Calculated properties

Hf2SnS2Se4 (P3m1), +3% biaxial strain in the (0001) plane by rVV10 (remark: without LO-TO splitting) → highest zone-center phonon frequency 288 cm⁻¹
NS2O (P-1) by rVV10 (remark: without LO-TO splitting) → highest zone-center phonon frequency 1103 cm⁻¹
Ag2RbCsSe2 (P4mm), on the lattice of CsRbNa2Se2 by r2SCAN (remark: without LO-TO splitting) → highest zone-center phonon frequency 114 cm⁻¹
Ta2Ti2Ir3Rh (Fmmm) by HSE06 (remark: without LO-TO splitting) → highest zone-center phonon frequency 273 cm⁻¹
TiMgSiO5 (Cc) by PBEsol (remark: without LO-TO splitting) → highest zone-center phonon frequency 984 cm⁻¹
Y2AlInO6 (Cm) by HSE06 (remark: without LO-TO splitting) → highest zone-center phonon frequency 737 cm⁻¹
Na3SbS2Se2 (Fmm2) by HSE06 (remark: without LO-TO splitting) → highest zone-center phonon frequency 389 cm⁻¹
MgTiO3 (C2/m) by PBEsol (remark: without LO-TO splitting) → highest zone-center phonon frequency 838 cm⁻¹ [experimental value: MgTiO3 (R-3): highest zone-centre phonon = 714 cm⁻¹ (powder, 293 K, Raman spectroscopy)]
Ca3SbBr3 (Pm-3m) by r2SCAN (remark: without LO-TO splitting) → highest zone-center phonon frequency 226 cm⁻¹
AlGaB2P4 (Amm2) by PBEsol (remark: without LO-TO splitting) → highest zone-center phonon frequency 672 cm⁻¹
WMoSe2Te2 (P3m1) by r²SCAN+rVV10 (remark: without LO-TO splitting) → highest zone-center phonon frequency 324 cm⁻¹
Ta2Ba2O7 (Imma), +3.6% shear strain between [001] and [010] by PBEsol (remark: without LO-TO splitting) → highest zone-center phonon frequency 857 cm⁻¹
AgNaPo (P4/nmm) by PET-MAD-S 1.6 (machine-learned potential) (remark: without LO-TO splitting) → highest zone-center phonon frequency 132 cm⁻¹
BiAlSr2O6 (I4/m) by r2SCAN (remark: without LO-TO splitting) → highest zone-center phonon frequency 730 cm⁻¹
ZnHg2CdTeS3 (Amm2), +6.75% shear strain between [010] and [001] by GAM (remark: without LO-TO splitting) → highest zone-center phonon frequency 261 cm⁻¹
T′-La2CuO4 (I4/mmm), -2.25% biaxial strain in the (100) plane, other dimensions held by HISS (remark: without LO-TO splitting) → highest zone-center phonon frequency 544 cm⁻¹ [experimental value: unstrained La2CuO4 (Cmce): highest zone-centre phonon = 684 cm⁻¹ (10 K, infrared reflectance with Kramers-Kronig analysis)]
O (P42/mnm) by PBEsol+D3(BJ) (remark: doubtful: it relaxed to a cell whose proportions differ from the given one's by over 8%; without LO-TO splitting) → highest zone-center phonon frequency 1598 cm⁻¹
PdPt3 (I4/mmm), +3% biaxial strain in the (001) plane by HSE06 (remark: without LO-TO splitting) → highest zone-center phonon frequency 204 cm⁻¹
scheelite-type sodium bismuth tungstate (I-4) by PBEsol (remark: without LO-TO splitting) → highest zone-center phonon frequency 898 cm⁻¹ [experimental value: NaBiW2O8 (alloy, I41/a): highest zone-centre phonon = 910 cm⁻¹ (Raman)]
BaCaAg2Te2F2 (P4mm), on the lattice of BaSrAg2Te2F2 by r2SCAN (remark: without LO-TO splitting) → highest zone-center phonon frequency 247 cm⁻¹
Pd5ScP (P4/mmm) by HSE06 (remark: without LO-TO splitting) → highest zone-center phonon frequency 327 cm⁻¹
NiFe2Mn (I4/mmm), -1% biaxial strain in the (001) plane by MEAM (force field) (remark: without LO-TO splitting) → highest zone-center phonon frequency 261 cm⁻¹
AgCuB2S4 (I-4), +2.4% biaxial strain in the (100) plane by LDA (remark: without LO-TO splitting) → highest zone-center phonon frequency 647 cm⁻¹
ScIrCoGa (F-43m) by BEEF-vdW (remark: without LO-TO splitting) → highest zone-center phonon frequency 277 cm⁻¹
gallium oxychloride (P21/m) by r²SCAN+D3(BJ) (remark: without LO-TO splitting) → highest zone-center phonon frequency 708 cm⁻¹
Be2Ba3As4 (C2/m) by PET-MAD-S 1.6 (machine-learned potential) (remark: without LO-TO splitting) → highest zone-center phonon frequency 440 cm⁻¹
GaPtZr (P63/mmc) by MACE-MPA-0 (machine-learned potential) (remark: without LO-TO splitting) → highest zone-center phonon frequency 217 cm⁻¹
P2Se (P21/m) by rVV10 (remark: without LO-TO splitting) → highest zone-center phonon frequency 437 cm⁻¹
InSc4N5 (Immm) by PBEsol (remark: without LO-TO splitting) → highest zone-center phonon frequency 620 cm⁻¹
Hg5SSe3Te (R3m) by PET-MAD-S 1.6 (machine-learned potential) (remark: without LO-TO splitting) → highest zone-center phonon frequency 248 cm⁻¹
rhombohedral Bi2Te3 (R-3m), +3% uniaxial strain along [11-20] by rVV10 (remark: without LO-TO splitting) → highest zone-center phonon frequency 130 cm⁻¹ [experimental value: unstrained Bi2Te3 (tetradymite, R-3m): highest zone-centre phonon = 134 cm⁻¹ (Raman spectroscopy)]
LaCoCd5 (P4/mmm), on the lattice of LaCoIn5 by PBEsol (remark: without LO-TO splitting) → highest zone-center phonon frequency 190 cm⁻¹